| Crystal | Symmetry | System | Theory | net spin moment [μB/atom] | lab value |
|---|---|---|---|---|---|
| intermetallic SrMn2Bi2 | I4/mmm, No. 139 | external pressure of 0.5 GPa | PBEsol | 0.00 | - |
| Zr2Ti2PbGa | I4mm | - | WC | 0.25 | - |
| Fe3O4 (ferrosoferric oxide) | Fd-3m, No. 227 | external pressure of 5 GPa | SOGGA11 | 0.86 | Fe3O4 (magnetite, Fd-3m) at ambient pressure: saturation moment per atom 0.586 μB (0 K) |
| lanthanum copper silicide (LaCuSi) | P-6m2, No. 187 | keeping the LaZnSi lattice | PBEsol | 0.00 | - |
| quaternary Heusler MnCoNiSn | F-43m | +1% biaxial strain in the (001) plane | LDA | 1.17 | unstrained MnCoNiSn (F-43m): saturation moment per atom 1.2 μB (5 K, magnetisation isotherm to 50 kOe) |
| Ce2NBi | P4/nmm, No. 129 | - | HSE06 | 0.49 | - |
| intermetallic Ag2CuRu | I-4m2, No. 119 | - | HSE12s | 0.56 | - |
| Zr2Co2Au | Immm | - | PBEsol | 0.06 | - |
| Sb2CrO2S3 | I4/mmm, No. 139 | - | HSE06 | 0.29 | - |
| intermetallic Pd4Ni | I4/mmm, No. 139 | uniaxially strained by -2% along [110] | PBEsol | 0.41 | - |
| Co2AlSi | Fm-3m | +0.8% biaxial strain in the (110) plane | HISS | 0.37 | - |
| FeAlF5 | Immm | - | vdW-DF2 | 0.57 | - |